K2Ni2NpS4 (C2/m, monoclinic) / DFT (r2SCAN) / m_e*[010]: 1.8 m0 / electron effective mass m* along a direction tilted 10° from the reciprocal axis a*: 3.6 m0 / m_e* at 10° from c: 11 m0
AuSb4 (P21/c) / r2SCAN+rVV10 / plasma energy ħω_p: 3.72 eV / rms Fermi velocity ⟨v_F²⟩^(1/2): 6.53 ×10⁵ m/s / ρλ: 25.3 ×10⁻¹⁶ Ω m² / minimum plasma frequency: 3.60 eV / maximum Drude plasma frequency: 3.80 eV / ρ × λ (best axis): 23.6 ×10⁻¹⁶ Ω m²
NaAg(NO3)2 (C2/c, monoclinic) / DFT (r2SCAN) / occupation n_4d per Ag atom: 9.9 / centroid of the occupied Ag 4d PDOS (E_VBM = 0): -1.14 eV / occupation n_2p per N atom: 1.8 / centroid of the occupied N 2p PDOS (E_VBM = 0): -8.46 eV / occupation n_2p per O atom: 4.5 / centroid of the occupied O 2p PDOS (E_VBM = 0): -3.91 eV
Mg13Mn (C2/m, monoclinic) / DFT (r2SCAN) / d ln μ/d ln V of the magnetic moment μ: 0.37 / bulk modulus −V(∂P/∂V): 39.4 GPa
K2AgMnBr5 (Cmc21) / r2SCAN+U+rVV10 / occupation n_3p per K atom: 6.0 / centroid of the occupied K 3p PDOS (E_VBM = 0): -12.19 eV / occupation n_4d per Ag atom: 9.9 / centroid of the occupied Ag 4d PDOS (E_VBM = 0): -1.97 eV / occupation n_3d per Mn atom: 5.2 / centroid of the occupied Mn 3d PDOS (E_VBM = 0): -3.36 eV
Rh2VIn (I4/mmm, tetragonal) / DFT (r2SCAN) / plasma energy ħω_p: 3.70 eV / rms Fermi velocity ⟨v_F²⟩^(1/2): 3.82 ×10⁵ m/s / ρλ: 14.6 ×10⁻¹⁶ Ω m² / minimum plasma frequency: 2.63 eV / maximum Drude plasma frequency: 5.21 eV / ρ × λ (best axis): 8.05 ×10⁻¹⁶ Ω m²
L21 Rh2HfIn / DFT (r2SCAN) / occupation n_5p per In atom: 2.3 / normalized first moment of the occupied In 5p projected density of states about E_F: -3.78 eV
IrPt2Ge4 (C2/m, monoclinic) / DFT (r2SCAN) / electronic density of states at the Fermi level N(E_F): 0.23 per eV per atom
Au2Sb (Cmcm) / DFT (r2SCAN) / small-sphere absorption in water over the 400–700 nm range: 14 μm²/μm³ / small-sphere absorption in water over the 700–1350 nm range: 2.7 μm²/μm³
cubic zirconium trialuminide / DFT (r2SCAN) / atomic volume: 17.1 A^3/atom [measured: ZrAl3 (I4/mmm): volume 17.34 Å³/atom (diffraction)]
CaNiRuGe2 (I-4m2) / DFT (r2SCAN) / enthalpy of formation: -0.57 eV atom⁻¹
Pd3Pt5 (R-3m, rhombohedral) / hybrid DFT (HSE06) / calculated bandgap: 0.00 eV
MoRu3Si2 (P4/mmm, tetragonal) / DFT (r2SCAN) / shear modulus: 139 GPa / modulus of elasticity: 360 GPa / transverse contraction ratio: 0.29 / D_calc: 9.66 g cm⁻³ / bulk modulus −V(∂P/∂V): 291 GPa / universal anisotropic index: 0.20
C10H16I2N4S2Zn (P-1, triclinic) / r2SCAN+rVV10 / atomic volume: 12.2 A^3/atom
SnVS2 (R-3m, rhombohedral) / DFT (r2SCAN) / principal EFG component V_zz at the Sn site: 9.30 ×10²¹ V/m² / (V_xx − V_yy)/V_zz at the Sn site: 0.10 / principal EFG component V_zz at the V site: -4.64 ×10²¹ V/m² / (V_xx − V_yy)/V_zz at the V site: 0.60 / magnitude of the V quadrupole coupling constant: 5.84 MHz / highest ν_NQR(V): 1.20 MHz
Ca3BN3 (P63/m, hexagonal) / DFT (r2SCAN) / closest B–N contact distance: 1.53 Å / closest Ca–N contact distance: 2.29 Å